At the LDA level, MgZnI4 in P2/m shows a mean electron effective mass of 0.47 electron masses.
At the r2SCAN level, a 2D sheet of Sn3BiSb5Te12 shows an ionization potential of 5.02 eV.
According to r2SCAN, NaAlTe2 in I4/mcm (at 1 GPa) has a calculated smallest direct gap of 1.756 eV.
According to r2SCAN+D3(BJ), Bi8Se3S in P3m1 has a formation energy of -0.18 eV per atom.
At the MACE-MPA-0 (machine-learned potential) level, NaAgTa2O6 in R3 shows a formation energy of -2.49 eV per atom.
At the PBE level, hcp Pb shows a density of 10.83 g/cm³, a mean distance to the nearest neighbour of 3.537 Å, a lattice constant a of 3.537 Å, a lattice constant c of 5.865 Å and a mean distance from the Pb site to its 12 nearest neighbours of 3.555 Å. Measurements on Pb (P63/mmc) find a = 3.48, c = 5.59 Å (diffraction). Measurements on Pb (Fm-3m) find a density of 11.35 g/cm³ (rolled).
According to MS2, CaCu5-type LaCo5 in P6/mmm has a calculated band gap of 0.00 eV.
At the PBE level, LaAgTi2O6 in P4/mmm ((001) plane strained biaxially by +1.2%) shows a strain normal to the (001) plane of -1.006 %.
According to PBEsol, Al2PAs in P3m1 (remark: without LO-TO splitting) has a highest zone-center phonon frequency of 458 cm⁻¹.
According to PBE, Na2TaNbO6 in R3 (uniaxial [0001] strain of +1%) has a mean transverse strain of -0.232 %.
According to PBEsol, a sheet of InSe (+0.75% biaxial strain in its plane) has an electron affinity of 4.45 eV.
According to PBE, Hf2TaS5Se in Cm (+3% biaxial strain in the (001) plane, other dimensions held) has a calculated band gap of 0.00 eV.
According to r2SCAN, θ-TaN in P-6m2 has a volume of 10.8 Å³ per atom. In the lab, it shows a volume of 10.78 Å³/atom (diffraction).
At the r2SCAN level, TiVN2 in R-3m shows a lattice constant a of 2.957 Å, a lattice constant c of 14.39 Å, a density of 5.800 g/cm³ and a mean distance to the nearest neighbour of 2.083 Å.
At the LDA level, MgCdZn6O8 in Cm (+1% biaxial strain in the (001) plane) shows a hole mass (harmonic mean over directions) of 0.497 m_e.
According to r2SCAN, a 2D sheet of Y2Sb4Te9 (lattice fixed to that of Bi2Sb4Te9) has an electron affinity of 4.18 eV.